Calculated properties

Formula & Symmetry & System & Functional & V/N [Å³/atom] & observed \\
\hline
orthorhombic cobalt copper fluoride CoCuF$_4$ & Cmmm & 1 + 1 superlattice & DFT (PBEsol) & 11.3 & - \\
Re2AlGaSi2 & P4mm & 1 + 1 superlattice & DFT (PBEsol) & 13.6 & - \\
cubic Ti-Ni-Pt compound Ti$_6$NiPt & F4$_1$32 & 2 + 2 superlattice & EAM (force field) & 16.7 & - \\
orthorhombic lead tin selenide Pb$_3$SnSe$_4$ & Pmm2 & - & WC & 28.5 & - \\
tetragonal Pd-Au-Zn compound Pd$_2$AuZn & P4/mmm & - & hybrid DFT (HSE06) & 15.4 & - \\
rhombohedral Ti-Zn-Rh compound Ti$_2$Zn$_3$Rh$_3$ & R$\bar{3}$m & 1 + 1 superlattice & PET-OMat-S (machine-learned potential) & 14.5 & - \\
orthorhombic scandium indium nitride ScInN$_2$ & Pmn2$_1$ & 2 + 2 superlattice & DFT (r2SCAN) & 15.1 & - \\
RhCu4 & I4/m & - & BEEF-vdW & 12.8 & - \\
tetragonal Mn-Cu-Zn-Ga compound MnCu$_4$ZnGa$_2$ & P4/mmm & - & DFT (PBEsol) & 12.5 & - \\
trigonal sodium titanium sulfide NaTiS$_2$ & P$\bar{3}$m1 & - & r2SCAN+rVV10 & 17.9 & NaTiS2 (R-3m): volume 17.87 Å³/atom (diffraction) \\
Mg2Ag2AsP & P4mm & 1 + 1 superlattice & DFT (r2SCAN) & 18.3 & - \\
cubic Hf-Fe-Zn compound HfFe$_4$Zn & F$\bar{4}$3m & - & SevenNet-l3i5 (machine-learned potential) & 12.8 & - \\
HfNbSi2C4 & Pm & 1 + 1 superlattice & DFT (r2SCAN) & 12.2 & - \\
tetragonal Pd-Pt-Ni-Cu compound Pd$_2$Pt$_2$NiCu$_3$ & P4mm & 1 + 1 superlattice & SevenNet-0 (machine-learned potential) & 13.7 & - \\
orthorhombic V-Mo-Ni compound VMoNi$_4$ & Pmmm & 1 + 1 superlattice & optB86b-vdW & 11.7 & - \\
trigonal Ag-Pt-Au compound Ag$_4$PtAu & P$\bar{3}$m1 & 3 + 3 superlattice & DFT (r2SCAN) & 16.9 & - \\
HfPdSi & Pnma & - & hybrid DFT (HSE06) & 16.1 & volume 16.05 Å³/atom (diffraction) \\
OsRuAl4 & Pmc21 & 1 + 1 superlattice & DFT (PBEsol) & 13.9 & - \\
cubic Cr-Co compound Cr$_3$Co & Pm$\bar{3}$n & - & MACE-MPA-0 (machine-learned potential) & 11.6 & - \\
hexagonal GeIr$_2$Nb$_2$Si & P$\bar{6}$m2 & - & r2SCAN+SOC & 15.1 & - \\
Cu5Sn & R32 & - & DFT (r2SCAN) & 13.1 & - \\
LiPdCu6 & P4/nmm & 2 + 2 superlattice & hybrid DFT (HSE06) & 12.5 & - \\
tetragonal Co-Ni compound CoNi & P4/mmm & 3 + 3 superlattice & MACE-MPA-0 (machine-learned potential) & 10.9 & - \\
monoclinic I$_2$Pb$_3$SSe & Cm & 1 + 1 superlattice & DFT (r2SCAN) & 36.6 & - \\